| compound | symmetry | system | theory | remark | result | expt. |
|---|---|---|---|---|---|---|
| PdPt3Mn | #44 | - | PBEsol+DMFT | not the ground state | maximum dynamically screened moment of a d shell in the paramagnetic state 3.829 μ_B; max. d-shell μ_inst 3.950 μ_B | - |
| Sc2Te3 | #70 | - | HSE06 hybrid DFT | - | atomic volume 30 Å3/atom | volume 29.41 Å³/atom (298 K, diffraction) |
| Sn6CuAu3Ni2 | #162 | P-31m order with 33% unlike pairs | DFT (PBEsol) | - | D(E) averaged from about 0.4 eV below to about 0.4 eV above EF 0.387 states/eV per atom; ΔE relative to the P-31m ordered structure (67% unlike pairs) 0.241 meV/atom | - |
| Al3NiIn3Ge2 | #189 | - | MACE-MPA-0 (machine-learned potential) | without LO-TO splitting | highest Γ-point phonon frequency 245 1/cm | - |